Simulation summary

## triclinic copper tungstate
vdW-DF3-opt2 results
lattice parameter along the a axis: 4.700 Å
b lattice parameter: 4.897 Å
c-axis lattice parameter: 5.906 Å
unit-cell parameter α: 87.61 degrees
unit cell parameter beta: 82.54 degrees
γ: 87.19 degrees
expt.: a = 4.709, b = 5.845, c = 4.884 Å (triclinic cuproscheelite, powder x-ray diffraction, on the paper's own axes)